formula	symmetry	theory	index of refraction calculated with HSE06	Δn (HSE06)	experimental value
Lu₈Os₃O₁₂F₂₄	P4̄m2	HSE06, on the structure from r2SCAN, of the electrons alone, at long wavelengths	1.480	0.005	-
pekovite (SrSi₂B₂O₈)	-	HSE06, on the structure from r2SCAN+rVV10, of the electrons alone, at long wavelengths	1.621	0.009	refractive index 1.632 (at 589 nm, greatest principal value)
LiScTe2	I41/amd	HSE06, on the structure from r2SCAN, of the electrons alone, at long wavelengths	3.012	0.066	-
wurtzite lithium fluoride	-	HSE06, on the structure from r2SCAN, of the electrons alone	1.339	0.004	LiF (Fm-3m): refractive index 1.4 (approximate)
CsSbF₆ (caesium hexafluoroantimonate)	R3̄	HSE06, on the structure from r2SCAN, of the electrons alone, at long wavelengths	1.414	0.011	refractive index 1.406 (powder, at 589 nm, along c, grain immersion in white light)
LaPS₄	Pnnm	HSE06, on the structure from r2SCAN+rVV10, of the electrons alone, at long wavelengths	2.243	0.192	-
LuBi(PO4)2	P3221	HSE06, on the structure from r2SCAN, of the electrons alone, at long wavelengths	1.754	0.076	-
CsTaF6	R-3	HSE06, on the structure from r2SCAN+rVV10, of the electrons alone, at long wavelengths	1.469	0.019	-
CaTiO₃ (calcium titanium oxide)	R3̄	HSE06, on the structure from PBEsol, of the electrons alone, at long wavelengths	2.019	0.196	CaTiO3 (Pnma): refractive index 2.35 (average over directions); CaTiO3 (perovskite, Pnma): size of the birefringence 0.017 (at 589 nm)
MoO₃·H₂O	Cmc2₁	HSE06, on the structure from r2SCAN+rVV10, of the electrons alone, at long wavelengths	1.935	0.451	-
Pb₂GaF₇	Fm3̄m	HSE06, on the structure from r2SCAN, of the electrons alone	1.911	0.000	-
3R-copper scandium oxide	-	HSE06, on the structure from r2SCAN, of the electrons alone	2.157	0.176	-
BaBO₂(OH)	P2₁/c	HSE06, on the structure from r2SCAN, of the electrons alone, at long wavelengths	1.698	0.128	-
InSn2Cl5	P21/c	HSE06, on the structure from r2SCAN+rVV10, of the electrons alone, at long wavelengths	2.177	0.101	-
BaTeO₃ (barium tellurite)	R3m	HSE06, on the structure from r2SCAN, of the electrons alone, at long wavelengths	2.039	0.111	-
ZnHfF6	Fm-3m	HSE06, on the structure from r2SCAN, of the electrons alone, at long wavelengths	1.413	0.000	-